DFT results

crystal & space group & case & functional & remark & result & observed \\
\hline
B4 MgO & - & - & PET-OMAD-S (machine-learned potential) & - & Voigt–Reuss–Hill shear modulus 41.48 GPa; Hill-averaged Young's modulus 111.1 GPa; energy relative to the rock-salt phase 118.9 meV atom⁻¹ & MgO (Fm-3m): shear modulus = 131 GPa, Young's modulus = 294.7 GPa (ceramic, 298 K, sample density 3.506 g/cm3) \\
ordered InAs0.5Sb0.5 & P-4m2, tetragonal & - & PBE+D3 & doubtful & Voigt–Reuss–Hill shear modulus 19.75 GPa; Hill-averaged Young's modulus 51.77 GPa; elastic stiffness c11 75.57 GPa; elastic stiffness c12 24.75 GPa; elastic stiffness c13 36.39 GPa; elastic stiffness c33 62.95 GPa & - \\
Zn4WO7 & F-43m, cubic & - & PET-MAD-S 1.6 (machine-learned potential) & - & Voigt–Reuss–Hill shear modulus 35.63 GPa; Hill-averaged Young's modulus 99.24 GPa; elastic stiffness c11 177.8 GPa; elastic stiffness c12 142.1 GPa; elastic stiffness c44 56.44 GPa; Poisson's ratio (Voigt–Reuss–Hill average) 0.393 & - \\
In2AlP3 & I-4m2, tetragonal & on the lattice of In2AlAs3 & PET-OMat-S (machine-learned potential) & - & Voigt–Reuss–Hill shear modulus 33.16 GPa; Hill-averaged Young's modulus 76.23 GPa; elastic stiffness c11 84.79 GPa; elastic stiffness c12 4.50 GPa; elastic stiffness c13 20.04 GPa; elastic stiffness c33 67.22 GPa & - \\
zincblende Si0.5Ge0.5 & - & - & MACE-MPA-0 (machine-learned potential) & - & Voigt–Reuss–Hill shear modulus 42.90 GPa; Hill-averaged Young's modulus 108.1 GPa; total-energy difference E − E_Pmc21 16.44 meV atom⁻¹ & - \\
Tl2BiSbS4 & C2/m, monoclinic & - & PBEsol & - & Voigt–Reuss–Hill shear modulus 25.29 GPa; Hill-averaged Young's modulus 64.57 GPa & - \\
NbVO5 & Cc & - & PET-OMat-S (machine-learned potential) & - & Voigt–Reuss–Hill shear modulus 54.48 GPa; Hill-averaged Young's modulus 138.3 GPa; Poisson's ratio (Voigt–Reuss–Hill average) 0.269; longitudinal acoustic velocity (polycrystalline average) 6.198 km s⁻¹; S-wave velocity of the polycrystalline material 3.484 km s⁻¹; Debye temperature from elastic constants 506.5 K & - \\
CPb3 & Pm, monoclinic & - & PET-OMAD-S (machine-learned potential) & - & Voigt–Reuss–Hill shear modulus 5.11 GPa; Hill-averaged Young's modulus 14.15 GPa & - \\